[DFT-r2SCAN] NiSi2 (nickel disilicide) in #140: heat of formation = -0.15 eV per atom; vs experimental value: NiSi2 (Fm-3m): formation enthalpy -94.2 kJ/mol, or -0.325 eV/atom (298 K)
[PW91] Y2Al5InN8 in R-3m: heat of formation = -1.17 eV per atom
[vdW-DF-cx] PtPdSi2 in Pmc21 (remark: doubtful: it includes the strain energy of another functional's geometry): heat of formation = -0.58 eV per atom
[r²SCAN+D3(BJ)-ATM] Mg2CdZn3O6 in #5 (remark: doubtful: it includes the strain energy of another functional's geometry): heat of formation = -1.95 eV per atom
[PET-OMat-S (machine-learned potential)] pyrite-type PdS2 in Pa-3: heat of formation = -0.23 eV per atom; vs experimental value: PdS2 (Pbca): formation enthalpy -78 kJ/mol (give or take 0.044, at 298 K)
[SevenNet-l3i5 (machine-learned potential)] NiCu5 in #12: heat of formation = 0.01 eV per atom
[RPBE] HfZrCN in #160 (remark: doubtful: it includes the strain energy of another functional's geometry): heat of formation = -1.32 eV per atom
[DFT-PBEsol] CaCuP in #194: heat of formation = -0.90 eV per atom